- Bi2CdO4 [C2/m]: r²SCAN+D4 shear modulus G 30 GPa, E-modulus 77 GPa
- FeCrWO6 [P42nm]: r²SCAN+U net magnetization 0.22 μB per atom
- SiTe2 [P-3m1]: vdW-DF-cx cell volume per atom 26.8 Å3/atom
- Ca3V2O8 [R-3c]: HSE calculated minimum vertical gap between the valence and conduction bands 5.01 eV [experiment: Ca3V2O8 (R3c): optical gap = 3.5 eV (fundamental absorption boundary, optical absorption)]
- Re3B [Cmcm], H in an interstitial position: r²SCAN H–host binding energy for a single guest atom -0.31 eV, change in cell volume induced by one extra hydrogen atom 2.6 Å³, change in total cell magnetisation on addition of one hydrogen atom 0.00 μB
- K7AsTeS [P63mc]: r²SCAN+rVV10 net magnetization 0.00 μB per atom
- Cu3Cr2IrO6 [C2/m]: r²SCAN (remark: the magnetic order is undecided) highest magnetic moment on any atom 2.44 μB, magnetic polarization J 0.00 T, FM stabilisation energy against the most favourable competing order 0.0 meV per magnetic atom
- MgSbTe2I [R-3m]: rev-vdW-DF2 density ρ 5.43 g/cm³, ΔE vs. competing phases 13 meV atom⁻¹
- SrLaIrH6Te [P2/m]: r²SCAN formation energy -0.91 eV atom⁻¹
- AgIn15Sn16O56 [R-3m]: r²SCAN formation energy -1.70 eV atom⁻¹
- Ca3Ta4O12F2 [R-3m]: r²SCAN net magnetization 0.00 μB per atom
- ordered Hf0.5Ti1.5N [Amm2]: r²SCAN+rVV10 cell volume per atom 13.0 Å3/atom
- Zn3Be12PtSe16 [I-42m], spin-restricted: r²SCANh cell volume per atom 18.5 Å3/atom
- MgTe [P4/nmm]: r²SCAN+rVV10 cell volume per atom 31.4 Å3/atom [experiment: MgTe (P63mc): volume = 32.42 Å³/atom (diffraction)]
- Pb2CrO4 [P42/mbc]: HSE calculated energy band gap 0.77 eV
- Ba7Ge2S6 [Imm2]: r²SCANh formation energy -2.02 eV atom⁻¹
- CsPt3Ga4 [R-3m], (0001) face, alternate slab termination: r²SCAN+rVV10 surface energy per unit area 0.62 J/m²
- Ti2VO5 [Cmcm]: HSE calculated energy band gap 0.00 eV
- KNa3Ga4Te8 [Cc]: r²SCAN+rVV10 calculated energy band gap 1.37 eV
- Ba2AgSb [Fm-3m]: HSE calculated energy band gap 0.48 eV
- ordered TaCo2Ga0.75Al0.25 [Pm-3m]: r²SCAN mean formation energy of a set of vacancies 1.84 eV
- AcNiGa [P4/nmm], H in an interstitial position: r²SCAN (remark: in a cell of 12 atoms) H–host binding energy for a single guest atom 0.77 eV, change in cell volume induced by one extra hydrogen atom 4.7 Å³
- GdCuMg7Hg23Te32 [Cm]: r²SCAN+rVV10 (remark: the magnetic order is undecided) highest magnetic moment on any atom 7.06 μB, magnetic polarization J 0.04 T, FM stabilisation energy against the most favourable competing order 0.0 meV per magnetic atom
- AcVO4 [P21/c]: derived from the study of a defect (r²SCAN, against HSE06's band edges), and from the study of self-trapping (r²SCAN, with the carrier's self-interaction removed) reaction energy for replacement of a hole by a proton -1.85 eV
- RbK3Lu3HfO7N [Pmn21]: r²SCAN+rVV10 cell volume per atom 15.1 Å3/atom
- Rb2CdCl4 [I4/mmm]: r²SCAN+rVV10 cell volume per atom 30.8 Å3/atom
- NaAgNi2V2O8 [P-1]: r²SCAN+rVV10 shear modulus G 30 GPa, E-modulus 80 GPa
- Ba3(O2)4 [Pmma]: r²SCAN highest magnetic moment on any atom 0.34 μB, magnetic polarization J 0.00 T, FM stabilisation energy against the most favourable competing order -1.3 meV per magnetic atom
- CsTi2TaS6 [P-62m]: r²SCAN formation energy -1.55 eV atom⁻¹
- NaZr8TaC8Sb2 [P3m1]: r²SCAN formation energy -0.89 eV atom⁻¹
- Ni3Pb2Sn [P-3m1]: r²SCAN shear modulus G 12 GPa, E-modulus 32 GPa
- pure-silica chabazite (SiO2) [R-3m]: r²SCAN+rVV10 density ρ 1.52 g/cm³, ΔE vs. competing phases 50 meV atom⁻¹, cohesive energy E_c 6.51 eV atom⁻¹ [experiment: SiO2 (hexagonal): density = 2650 kg/m³ (298 K); SiO2 (phase not stated): cohesive energy = 1864.9 kJ/mol (standard enthalpy of atomization)]